We ran PBEsol+D3(BJ) on monoclinic Ag₂HgSiSeTe₃ (Cm, No. 8) and found that its heat of formation is 0.0 eV per atom.
We ran HSE06 on monoclinic K₂NaInI₄ (P2/m, No. 10) ([010] axis strained uniaxially by +0.75%) and found that its calculated lowest direct bandgap is 3.573 eV.
When cubic PtAg (Pm3̄m, No. 221) is calculated with AM05 (remark: without LO-TO splitting), the highest phonon wavenumber at q = 0 (without LO–TO splitting) is 184 cm⁻¹.
We ran TM on tetragonal Sc₂AlN₃ (I4/mmm, No. 139) (+2% biaxial strain parallel to (001)) and found that its atomic volume is 11 Å^3/atom.
When tetragonal ordered Sr₀.₅Ca₀.₅O (I4₁/amd, No. 141) ([110] axis strained uniaxially by +1.5%) is calculated with HSEsol, the calculated lowest direct bandgap is 4.881 eV.
When rhombohedral NiCu₂In₄ (R3̄m, No. 166) (+3% biaxial strain parallel to (0001)) is calculated with r2SCAN (remark: doubtful), the strain energy is 10.09 meV/atom.
When alpha-SnS (Pnma) (+2% biaxial strain in the (100) plane) is calculated with PET-OMat-S (machine-learned potential), the atomic volume is 26 Å^3/atom. As measured, unstrained SnS (Pnma) has a volume of 24.19 Å³/atom (diffraction).
When monoclinic SrGaTaO₅ (C2/c, No. 15) is calculated with PBEsol (remark: without LO-TO splitting), the highest phonon wavenumber at q = 0 (without LO–TO splitting) is 897 cm⁻¹.
When tetragonal Sr₃Al₂O₆ (I4/mmm, No. 139) (-0.8% biaxial strain parallel to (001)) is calculated with B3PW91, the calculated band gap Eg is 3.9 eV. When unstrained Sr3Al2O6 (Pa-3) is measured, the band gap is 6.3 eV.
When tetragonal KZn₄P₂As (P4/mmm, No. 123) (constrained to the RbZn₄P₂As lattice) is calculated with DD-r²SCANH, the calculated band gap Eg is 1.2 eV.
When orthorhombic Sr₂MgSbAs (Cmc2₁, No. 36) is calculated with PBEsol, the directional harmonic mean hole mass ⟨1/mh*⟩⁻¹ is 0.386 m_0, the VRH shear modulus G is 23.93 GPa, the VRH Young's modulus is 59.61 GPa, the maximum phonon frequency at Γ (simulation cell) is 256.3 cm⁻¹, the alloy formation enthalpy from the Cmc21 parent compounds Sr₂MgSb₂ and Sr₂MgAs₂ is -4.760 meV/atom and the polycrystalline Poisson's ratio ν (Hill average) is 0.245.
When In4Pb3GeTe4 (Cm) is calculated with LDA (remark: doubtful: it includes the strain energy of another functional's geometry), the alloy formation enthalpy from the R3̄m parent compounds InGeTe and InPbTe is 2.641 meV/atom.
When LaYBi2 (R-3m) is calculated with HSE06, the lowest ω_opt(Γ) (< 0 if imaginary) is 83.76 cm⁻¹.
When Nb3Rh (Pm-3n) is calculated with PBEsol, the bulk modulus B is 220 GPa.
We ran PBEsol on monoclinic Ba₂WO₅ (C2/c, No. 15) and found that its calculated band gap Eg is 2.6 eV. Measurements on Ba2WO5 (Pnma) find a band gap of 3.9 eV (powder, UV-vis diffuse reflectance).
When monoclinic ordered Ni₅Sn₀.₅Ge₀.₅ (C2/m, No. 12) is calculated with HSE06 (remark: doubtful: it relaxed to a cell whose proportions differ from the given one's by over 8%), the density of states within about 0.4 eV of the Fermi energy is 0.305 states/eV per atom, the spin polarization near the Fermi level is -10.47 %, the maximum local spin moment is 0.856 μ_B and the alloy formation enthalpy from the Cmmm parent compounds Ni₅Sn and Ni₅Ge is -107.3 meV/atom.
When rhombohedral ordered Cd₀.₆Zn₀.₄Te (R3m, No. 160) is calculated with WC, the atomic volume is 32 Å^3/atom.
We ran PBEsol+D3(BJ) on triclinic H₂GaCl₅ (P1, No. 1) and found that its atomic volume is 21 Å^3/atom.
When trigonal NaLaHgBr₆ (P312, No. 149) (at 1 GPa) is calculated with r2SCAN, the atomic volume is 32 Å^3/atom.
We ran r2SCAN on rhombohedral Ga₂O₃ (R3̄, No. 148) (at 3 GPa) and found that its lattice parameter a is 5.004 Å, its c-axis lattice parameter is 13.74 Å, its calculated density is 6.267 g/cc, its mean NN distance is 1.901 Å, its shortest Ga–X distance (X in the first shell) is 1.881 Å and its distance from gallium to the furthest atom in its first coordination sphere is 1.981 Å. Experimentally, Ga2O3 (α, R-3c) at ambient pressure has a density of 6.44 g/cm³ (X-ray density).
When tetragonal FrCs₂ScF₆ (I4/m, No. 87) is calculated with r2SCAN, the directional harmonic mean hole mass ⟨1/mh*⟩⁻¹ is 4.903 m_0 and the maximum phonon frequency at Γ (simulation cell) is 490.1 cm⁻¹.
We ran r2SCAN on monoclinic Cu₂Ga₂SeS₃ (C2, No. 5) and found that its bulk modulus B is 81 GPa.
When monoclinic NiP₂ is calculated with PBEsol+DMFT, the highest long-lived on-site d-electron moment in the paramagnetic (PM) phase is 0.019 μ_B and the maximum instantaneous local moment of a d shell is 0.951 μ_B.
We ran HSEsol on orthorhombic BaSrCdAs₂ (Cmc2₁, No. 36) (-3% biaxial strain parallel to (001)) and found that its calculated lowest direct bandgap is 1.153 eV, its strain energy is 16.30 meV/atom and its average in-plane stress (tensile positive) is -3.020 GPa.